DFT results

With DFT-HSE06, we obtain for CaRuO$_4$ (I4$_1$/a, No. 88) (+1% (001) biaxial strain) a calculated band-gap energy of 2.06 eV.
With DFT-r2SCAN, we obtain for Si$_4$Se$_5$SO$_2$ (C2, No. 5) a calculated band-gap energy of 2.93 eV.
Calculations on gold difluoride (Cmce, No. 64) (under uniaxial strain of -2% in the [001] direction) with HISS yield a calculated band-gap energy of 0.00 eV.
With HSE12+SOC, we obtain for SrAuZn$_3$ (Fmm2, No. 42) a calculated band-gap energy of 0.00 eV.
Calculations on Ti3RuCoCu (P4mm) with SCAN yield a calculated band-gap energy of 0.00 eV.
Calculations on titanium monosulfide (P6$_3$/mmc, No. 194) (under uniaxial strain of -3.6% in the [1$\bar{1}$00] direction) with DFT-PBEsol yield a calculated band-gap energy of 0.00 eV.
Calculations on Ta$_2$VN$_3$ (Ima2, No. 46) with DFT-HSE06 yield a calculated band-gap energy of 0.00 eV.
Calculations on SnSi9 (I-4) (on the lattice of GeSi9) with DFT-HSE06 yield a calculated band-gap energy of 1.09 eV.
With HISS, we obtain for SrFeCoSi2 (I-4m2) (+1.5% biaxial strain in the (001) plane) a calculated band-gap energy of 0.00 eV.
Calculations on Zr$_3$CuZn$_2$ (P4/mmm, No. 123) (constrained to the Ti$_3$CuZn$_2$ lattice) with PBEsol+SOC yield a calculated band-gap energy of 0.00 eV.
Calculations on ordered Mg$_{0.75}$Cd$_{0.25}$At$_2$ (I$\bar{4}$2m, No. 121) with HSE06+D3 yield a calculated band-gap energy of 2.74 eV.
Calculations on beta-GaS (P63/mmc) (+3.6% shear strain between [1-100] and [0001]) with GW (G₀W₀@HSE06) yield a calculated band-gap energy of 2.94 eV. In the lab, unstrained GaS (2H beta layered hexagonal, P63/mmc) shows a band gap of 2.58 eV (300 K, optical absorption).